DFT results

HfV₂Rh₉ [P3̄m1] / DFT-PBEsol / mean atomic volume 13.8 Å^3/atom
NbWGe₂Si₂ [Cmmm] / LAK / mean atomic volume 15.1 Å^3/atom
AuAg₂Zn [P4/mmm] / rMS-RPBEl / mean atomic volume 16.4 Å^3/atom
hcp metallic lead [P6₃/mmc] / DFT (LDA) / mean atomic volume 29.6 Å^3/atom [measured: volume 29.31 Å³/atom (diffraction)]
MgPd₅ [Cmmm], +1.2% (001) biaxial strain / HISS / calculated bandgap energy 0.00 eV
KYTe2 [P-3m1] / DFT-PBEsol / Θ_D (elastic) 197.1 K
Al₂BAs₃ [I4̄m2], +0.75% (001) biaxial strain / DFT (LDA) / calculated bandgap energy 0.86 eV
lead niobate [C2/m] / AM05 / softest optical mode frequency at q = 0 (negative if unstable) 60.40 cm⁻¹
CoNi₃Cu₂Sn₂ [Fmmm] / HISS / mean atomic volume 12.7 Å^3/atom
BaGa₃Al [I4mm] / PET-OMAD-S (machine-learned potential) / C44 36.36 GPa / ν (Hill average) 0.267 / polycrystalline longitudinal sound velocity 3.933 km/s / polycrystalline shear wave velocity 2.217 km/s / Θ_D (elastic) 261.9 K
MgCd₂Sc₆Zn₃ [Cmmm] / PET-MAD-S 1.6 (machine-learned potential) / polycrystalline shear wave velocity 2.815 km/s / Θ_D (elastic) 341.3 K
copper silver sulfide [P6₃/mmc] / HSE03 / calculated bandgap energy 0.00 eV [measured: AgCuS (room-temperature orthorhombic (beta), Cmc21): band gap 0.9 eV (optical diffuse reflectance)]